First-principles data

Formula & Symmetry & Case & Theory & Volume [Å³/atom] & experiment \\
\hline
ordered Sn$_{0.5}$Ge$_{0.25}$Si$_{0.25}$ & #160 & - & PET-MAD-S 1.6 (machine-learned potential) & 28.2 & - \\
SnGeS3Se & Ima2 & +3% biaxial strain in the (001) plane & r2SCAN & 23.7 & - \\
Cu$_2$ZnSnO$_4$ & #164 & at a pressure of 4 GPa & rigid-ion Morse (force field) & 12.7 & - \\
ErGd$_2$Ni$_3$Ga$_8$ & #71 & - & PBE+U & 17.5 & - \\
O3-NaScO2 & R-3m & - & rSCAN & 11.6 & volume 11.77 Å³/atom (diffraction) \\
ordered In$_{0.8}$Ga$_{0.2}$P$_{0.6}$Sb$_{0.4}$ & #160 & -1.5% (11$\bar{2}$0) biaxial strain & PBEsol & 27.4 & - \\
ordered PbZr$_{0.5}$Ti$_{0.5}$O$_3$ & #160 & - & PBEsol & 13.3 & - \\
InGaAl2N4 & P-42m & +1% biaxial strain in the (001) plane & PBEsol & 11.9 & - \\
Pb$_2$TiSnO$_6$ & #25 & +2.4% (001) biaxial strain & PBEsol & 13.5 & - \\
CSi$_5$ & #187 & -0.5% (0001) biaxial strain & Tersoff (force field) & 16.2 & - \\
RuIn3 & P42/mnm & +3.6% biaxial strain in the (001) plane & MACE-MPA-0 (machine-learned potential) & 23.5 & - \\
TiMoN & #119 & +1% uniaxial strain parallel to [001] & PBEsol & 11.8 & - \\